Calculated properties

HISS+SOC run on 4H-tin disulfide (P6_3mc) finished: calculated direct band gap = 2.402 eV [measured: SnS2 (P-3m1): smallest direct gap = 2.88 eV (optical measurement)]
vdW-DF-cx run on CsRbIBr (Imm2) finished: longitudinal sound velocity vl (polycrystalline) = 2.278 km s⁻¹, vt (polycrystal) = 1.158 km s⁻¹, elastic Debye temperature θD = 106.8 K
DFT (r2SCAN) run on Cu6ZnGa (P-6m2) finished: phonon-limited in-plane resistivity ρab at 300 K = 5.155 μΩ-cm, phonon contribution to the c-axis resistivity at 300 K = 3.528 μΩ-cm, electron-phonon coupling parameter = 0.242, electron mean free path (EMFP) at 300 K = 20.75 nm
DFT-PBEsol run on 4H-SiC (P63mc), +1% biaxial strain in the (10-10) plane finished: calculated electronic band gap = 1.96 eV [measured: unstrained SiC (4H, P63mc): band gap = 3.25 eV (298 K)]
SCAN run on CaSc2Pt3 (P4/mmm) finished: near-Fermi-level density of states (DOS, window half-width ≈ 0.2 eV) = 0.521 states/eV per atom
DFT (r2SCAN) run on Al3BN4 (P-43m), +1% equibiaxial strain in (110) (remark: without LO-TO splitting) finished: highest phonon wavenumber at q = 0 (without LO–TO splitting) = 778 cm-1
DFT (LDA) run on Y6AlGaCN (F-43m) finished: near-Fermi-level density of states (DOS, window half-width ≈ 0.4 eV) = 0.318 states/eV per atom, mixing energy relative to Y6AlGaN2 and Y6AlGaC2 in the Fm-3m structure = -9.555 meV per atom
DFT (r2SCAN) run on NaIrS2 (R-3m) finished: hole effective mass mh* harmonically averaged over directions = 0.936 mₑ